We ran GFN1-xTB (tight binding) on PbTe in Cmcm and found that its cell volume per atom is 30.1 Å³/atom. When PbTe (Fm-3m) is measured, the volume is 33.60 Å³/atom (diffraction).
When CoSb2F12 in P-1 is calculated with r2SCAN+rVV10, the cell volume per atom is 12.8 Å³/atom.